Calculated properties

Crystal; Symmetry; experimental value; Functional; Remark; Result
berthierite (FeSb2S4); -; a = 11.423, b = 3.765, c = 14.174 Å (diffraction, on the paper's own axes); PBE+D3; -; "unit cell dimension a 11.013 Å; cell length b 3.611 Å; c 13.388 Å"
orthorhombic Sb2Se3; #62; a = 11.775, b = 3.975, c = 11.626 Å (orthorhombic, 300 K, Pnma setting, powder XRD, on the paper's own axes); HSE06; -; "unit cell dimension a 12.605 Å; cell length b 3.975 Å; c 11.766 Å"
BiNbO4; #52; a = 5.683, b = 11.717, c = 4.985 Å (diffraction, on the paper's own axes); revPBE+D3; -; "unit cell dimension a 5.735 Å; cell length b 11.644 Å; c 5.019 Å"
Ni3Ti-type TiPd3; -; a = 5.48, c = 8.96 Å (D0_24); revTPSS; -; "unit cell dimension a 5.475 Å; c 8.945 Å"
C15 LaIr2; -; a = 7.694 Å (single crystal, single-crystal X-ray diffraction); BLYP; -; unit cell dimension a 7.884 Å
InSb2S4Cl; C2/m; a = 19.877, b = 3.852, c = 11.484 Å (293 K, X-ray diffraction, on the paper's own axes); PBEsol; -; "unit cell dimension a 19.823 Å; cell length b 3.841 Å; c 11.413 Å; beta 118.93 degrees"
C15 HoIr2; -; a = 7.49 Å (diffraction); RPBE; -; unit cell dimension a 7.602 Å
chalcopyrite ZnGeAs2; -; a = 5.671, c = 11.153 Å (experimental value quoted from earlier work); LAK; -; "unit cell dimension a 5.774 Å; c 11.409 Å"
FeCr2O4; #227; a = 8.376 Å (powder, lattice parameter determination at room temperature); vdW-DF3-opt2; -; unit cell dimension a 8.312 Å
Ca5(BO3)3F; #8; a = 8.129, b = 16.051, c = 3.539 Å (diffraction structure determination, on the paper's own axes); optB86b-vdW; -; "unit cell dimension a 8.124 Å; cell length b 16.063 Å; c 3.524 Å; beta 100.64 degrees"
L21 Ni2MnSn; -; a = 6.048 Å (L2_1 (Heusler)); rev-vdW-DF2; -; unit cell dimension a 6.015 Å
NbS2Cl2; #12; a = 6.278, b = 11.091, c = 6.693 Å (crystal structure determination, on the paper's own axes); r²SCANh; -; "unit cell dimension a 6.310 Å; cell length b 11.106 Å; c 7.026 Å; beta 110.82 degrees"
Sc5Pb3; #193; a = 8.467, c = 6.158 Å (diffraction); vdW-DF3-opt2; -; "unit cell dimension a 8.480 Å; c 6.127 Å"
CsLiSO4; #62; a = 8.82, b = 5.456, c = 9.456 Å (diffraction, on the paper's own axes); optB88-vdW; -; "unit cell dimension a 8.567 Å; cell length b 5.461 Å; c 9.606 Å"
hcp Dy; -; a = 3.59, c = 5.647 Å (hcp); LDA; -; "unit cell dimension a 3.465 Å; c 5.455 Å"
RbY(TeO3)2; #62; a = 13.728, b = 6.041, c = 8.632 Å (298 K, diffraction, on the paper's own axes); HSE06+D3; -; "unit cell dimension a 13.513 Å; cell length b 6.043 Å; c 8.369 Å"
PrLuSe3; #63; a = 4.005, b = 12.996, c = 9.865 Å (single crystal, 193 K, single-crystal X-ray diffraction, on the paper's own axes); RPBE; -; "unit cell dimension a 4.088 Å; cell length b 13.330 Å; c 10.100 Å"
orthorhombic ZnGeN2; -; a = 6.45, b = 5.462, c = 5.193 Å (ordered orthorhombic, wurtzite-derived, powder X-ray diffraction, on the paper's own axes); PBE; -; "unit cell dimension a 5.510 Å; cell length b 6.494 Å; c 5.249 Å"
Nb4AlC3; #194; a = 3.13, c = 24.12 Å; r²SCAN0; -; "unit cell dimension a 3.126 Å; c 24.109 Å"
kotoite-type Mg3(BO3)2; -; a = 4.497, b = 5.398, c = 8.416 Å (diffraction, on the paper's own axes); r²SCAN+D4; -; "unit cell dimension a 4.489 Å; cell length b 5.374 Å; c 8.386 Å"
LuNi; Pnma; -; r²SCAN+rVV10; -; "unit cell dimension a 6.871 Å; cell length b 4.001 Å; c 5.282 Å"
Fe7C3; Pnma; a = 4.537, b = 6.892, c = 11.913 Å (diffraction, on the paper's own axes); PBE0; it relaxed far from the starting structure; "unit cell dimension a 4.753 Å; cell length b 6.669 Å; c 12.544 Å"
CsCl-type TiRu; -; a = 3.06 Å (CsCl type); r²SCAN; -; unit cell dimension a 3.066 Å
Zr5Pb3; #193; a = 8.529, c = 5.864 Å (D8_8); LDA; -; "unit cell dimension a 8.482 Å; c 5.746 Å"